DFT results

formula  symmetry  experiment  functional  result
monoclinic Na3Mn2SbO6  No. 12  -  PBE  max. atomic moment 4.12 Bohr magnetons; magnetic polarization J 0.00 T; energy by which FM order is favored over the best competing order -53 meV per magnetic atom
Zr2Mn3Be  R-3m  -  r2SCAN  net spin moment 0.00 μB per atom
rhombohedral double perovskite Ba2BiSbO6  -  -  r2SCAN+rVV10  net spin moment 0.00 μB per atom
AgAuCl2  C2/m  -  r2SCAN+rVV10  calculated density 6.31 g/cm³; formation energy with respect to competing phases 63 meV/atom; E_coh per atom 2.85 eV atom⁻¹
cubic Tl3TaS4  No. 217  -  r2SCAN with spin-orbit coupling  CBM Rashba splitting parameter calculated with r²SCAN 0.00 eV Å; valley splitting energy at the top of the valence band with the r2SCAN meta-GGA 0.000 meV
cubic TaMn  No. 221  -  r2SCAN  incompressibility 254 GPa
monoclinic P2O3  No. 11  -  PBE  net spin moment 0.00 μB per atom
cubic CePt3  No. 221  -  r2SCAN  net spin moment 0.00 μB per atom
chalcopyrite AgAlS2  -  band gap = 3.13 eV (chalcopyrite)  HSE06  calculated minimum direct band gap 3.16 eV
orthorhombic LiAlS2  No. 33  -  r2SCAN  V/N 19.9 Å³ per atom
B2 CoGa  No. 221  -  r2SCAN  calculated density 9.17 g/cm³; formation energy with respect to competing phases -23 meV/atom; E_coh per atom 3.97 eV atom⁻¹; electronic DOS g(E_F) 0.31 per eV per atom
O'3-NaNiO2  No. 12  volume = 9.98 Å³/atom (diffraction)  HSE06+D3  V/N 9.4 Å³ per atom
triclinic Ni2SnSb3As2  No. 2  -  r2SCAN  calculated VBM–CBM gap 0.00 eV
monoclinic KFe2Mo2O10H3  No. 12  -  r2SCAN+U  calculated density 3.76 g/cm³; formation energy with respect to competing phases 14 meV/atom
cubic NiCuZn2  No. 225  -  r2SCAN  shear modulus G 40 GPa; elastic modulus (E) 110 GPa
tetragonal Ti4Nb9  No. 87  -  r2SCAN  formation energy from the elements 0.04 eV atom⁻¹